Simulation summary

Formula	Symmetry	System	Method	Remark	Result	expt.
Cu3Ni3Ru3NbTa2	#2	-	SevenNet-0 (machine-learned potential)	doubtful: it relaxed to a cell whose proportions differ from the given one's by over 8%	transverse speed of sound in a polycrystal 1.567 km/s; elastic Debye temperature 221.0 K	-
V2Ti2N3	#12	-	SOGGA	-	density of states within about 0.2 eV of the Fermi level 0.505 states/eV per atom	-
Pb5Se4Te	#166	at 2 gigapascals	hybrid DFT (HSE06)	-	calculated band gap 0.72 eV	-
wurtzite CdO	P63mc	+4.5% biaxial strain in the (10-10) plane	HISS	-	calculated band gap 1.79 eV	unstrained CdO (Fm-3m): optical gap 2.3 eV (direct)
TaGaSeCl4	C2	-3% uniaxial strain along [100]	r²SCAN+rVV10	-	longest distance from Cl to its first shell of neighbours 2.356 Å; mean transverse strain 1.132 %	-
TaLaBa2O6	#148	uniaxially strained by +2.4% along [1-100]	DFT (PBEsol)	-	volume 15.9 Å³ per atom	-
SnSiGe2	#25	-	DFT (PBEsol)	-	volume 24.8 Å³ per atom	-
LiO	#12	uniaxially strained by -1.2% along [010]	DFT (LDA)	-	volume 8.6 Å³ per atom	unstrained LiO (P63/mmc): volume 8.47 Å³/atom (diffraction)
SnTlCsCl5Br	#44	-	hybrid DFT (HSE06)	-	formation energy -1.34 eV per atom	-
RhMgNaH6	#216	-	AM05	-	volume 8.7 Å³ per atom	-
zinc-blende ZnSe	F-43m	+0.5% uniaxial strain along [110]	DFT (r2SCAN)	-	density 5.264 g/cm³; mean distance to the nearest neighbour 2.453 Å; shortest distance from Se to its first shell of neighbours 2.453 Å; longest distance from Se to its first shell of neighbours 2.456 Å; mean transverse strain -0.147 %	unstrained ZnSe (F-43m): density 5.26 g/cm³ (theoretical density)
Cd4Hg3S6Se	R3m	at 1 GPa	Stillinger-Weber (force field)	-	volume 25.0 Å³ per atom	-
SnMn3	#225	-	DFT (PBEsol)	not the ground state	magnetic moment 1.72 μB per atom	-
InHgCsBr6	#149	-	rVV10	doubtful: it includes the strain energy of another functional's geometry	formation energy -1.14 eV per atom	-
ZnTeO4	#13	-	PET-OMAD-S (machine-learned potential)	-	lowest optical phonon at the zone centre (negative if imaginary) 113.5 cm⁻¹	-
t-HfO2	-	at 5 gigapascals	DFT (PBEsol)	-	lowest optical phonon at the zone centre (negative if imaginary) 110.0 cm⁻¹; mean lattice thermal conductivity at 300 K 6.467 W/(m K); lattice thermal conductivity across the c axis at 300 K 7.052 W/(m K); lattice thermal conductivity along the c axis at 300 K 5.297 W/(m K); mean lattice thermal conductivity at 300 K with a single isotope of each element 6.474 W/(m K)	HfO2 (phase not stated) at ambient pressure: thermal conductivity 1.14 W/(m K) (298 to 698 K), thermal conductivity 1.73 W/(m K) (ceramic, density 9.0 g/cm3)